{"formula": "PtAl5", "sg": "C2/m", "xc": "DFT-PBEsol", "remark": "without LO-TO splitting", "highest phonon wavenumber at q = 0 (without LO–TO splitting) [cm⁻¹]": 383}
{"formula": "diyttrium carbide electride", "case": "biaxially strained by +1.6% in the (0001) plane", "xc": "DFT-r2SCAN", "a-axis lattice constant [Å]": 3.676, "cell parameter along the c axis [Å]": 18.27, "mass density [g/cm3]": 4.422, "average distance from each atom to its closest neighbor [Å]": 2.509, "minimum distance from C to its nearest neighbors [Å]": 2.509, "d_max from C to its first coordination shell [Å]": 2.509, "experiment": "unstrained Y2C (R-3m): a = 3.616, c = 17.965 Å"}